Simulation summary

We ran PBEsol on Sr3CaO4 [Cmmm, No. 65] and found that its volume is 16.1 Å³/atom.
When BaScAuTe3 [Cmcm, No. 63] (-1.6% equibiaxial strain in (001)) is calculated with r2SCAN, the volume is 30.0 Å³/atom.
We ran MACE-MPA-0 (machine-learned potential) on TaCoGe [P4_222, No. 93] and found that its volume is 16.1 Å³/atom.
In the lab, CuSO4 (Pnma) shows a volume of 11.27 Å³/atom (100 K, diffraction). When copper sulphate [I-4, No. 82] is calculated with AM05, the volume is 13.0 Å³/atom.
In the lab, unstrained PbS (Fm-3m) shows a volume of 25.98 Å³/atom (200 K, diffraction). We ran rev-vdW-DF2 on lead sulphide [P6_3mc, No. 186] (-1% equibiaxial strain in (0001)) and found that its volume is 29.3 Å³/atom.
When CSe2 [P42/mnm] is calculated with rVV10, the volume is 29.4 Å³/atom.
When CuN2 [R-3m, No. 166] is calculated with rev-vdW-DF2, the volume is 9.1 Å³/atom.
When MgHf2Pt4Zn [R-3m, No. 166] is calculated with r2SCAN, the volume is 16.6 Å³/atom.